Calculated properties

When BaGa2B2 (I4/mmm) is calculated with RPBE (remark: doubtful: it includes the strain energy of another functional's geometry), the E$_f$ is 0.27 eV per atom.
We ran r2SCAN on Mo$_3$W$_4$ (I4mm, No. 107) (remark: doubtful: it includes the strain energy of another functional's geometry) and found that its E$_f$ is 0.39 eV per atom.
When HfZrMo4N6 (P3m1) is calculated with PET-OMat-S (machine-learned potential), the E$_f$ is -0.74 eV per atom.
When double perovskite NiMnPr$_2$O$_6$ is calculated with PBE+U, the E$_f$ is -2.78 eV per atom.
When SnTiS$_4$ (P2/m, No. 10) is calculated with rVV10, the E$_f$ is -0.90 eV per atom.
When Al$_3$Li (P6$_3$/mmc, No. 194) is calculated with PET-OMat-S (machine-learned potential), the E$_f$ is -0.07 eV per atom.
When Zn$_3$SnS$_4$ (Cmmm, No. 65) is calculated with PBEsol, the E$_f$ is -0.49 eV per atom.
When B$_2$NP (P$\bar{6}$m2, No. 187) is calculated with rev-vdW-DF2, the E$_f$ is 0.11 eV per atom.
When MoW$_5$N$_6$ (Pmm2, No. 25) is calculated with PET-OMAD-S (machine-learned potential), the E$_f$ is -0.34 eV per atom.
When magnesium antimonate (MgSb$_2$O$_6$) (P4$_2$/mnm, No. 136) is calculated with PBE, the E$_f$ is -1.77 eV per atom. When it is measured, the formation enthalpy is -1743 kJ/mol, or -2.007 eV/atom (bystromite (tetragonal), powder, 298.15 K, high-temperature oxide melt solution calorimetry).
We ran PET-MAD-S 1.6 (machine-learned potential) on PtGe$_3$Se$_3$Te (P4/mmm, No. 123) and found that its E$_f$ is -0.05 eV per atom.
We ran PBEsol on ordered In$_{0.5}$Ga$_{0.5}$S$_{0.5}$Te$_{0.5}$ (Fmmm, No. 69) and found that its E$_f$ is -0.25 eV per atom.
We ran PW91 on Pd$_7$Ti$_4$Ge$_6$ (Im$\bar{3}$m, No. 229) (remark: doubtful: it includes the strain energy of another functional's geometry) and found that its E$_f$ is -0.49 eV per atom.
When Mg$_{14}$SiAs (Amm2, No. 38) is calculated with SevenNet-l3i5 (machine-learned potential), the E$_f$ is 0.01 eV per atom.
When GaB5N3P3 (Amm2) is calculated with r²SCAN+D3(BJ), the E$_f$ is 0.02 eV per atom.
We ran PBE+U on CrMgKF$_6$ (Imma, No. 74) and found that its E$_f$ is -3.36 eV per atom.
We ran LDA on a two-dimensional structure of ZnSiS$_3$ and found that its E$_f$ is -0.55 eV per atom.
When HfGeO4 (P-4m2) is calculated with PBE, the E$_f$ is -2.28 eV per atom.
We ran PBEsol on Mo$_3$NbAs$_4$ (Pm, No. 6) and found that its E$_f$ is -0.38 eV per atom.
We ran PBEsol on Fe$_3$MnGe$_8$ (C222, No. 21) (remark: doubtful: it includes the strain energy of another functional's geometry) and found that its E$_f$ is -0.16 eV per atom.
When Pt4IrAl3 (P3m1) is calculated with r2SCAN (remark: doubtful: it includes the strain energy of another functional's geometry), the E$_f$ is -0.66 eV per atom.
We ran LAK on Ba2GaTaO6 (Fm-3m) and found that its E$_f$ is -3.08 eV per atom.
We ran PET-OMat-S (machine-learned potential) on Zr$_2$HfN$_3$ (Immm, No. 71) and found that its E$_f$ is -1.82 eV per atom.
When ordered InTe$_{0.25}$Se$_{0.5}$S$_{0.25}$ (R3m, No. 160) is calculated with PBE+D3(BJ), the E$_f$ is -0.43 eV per atom.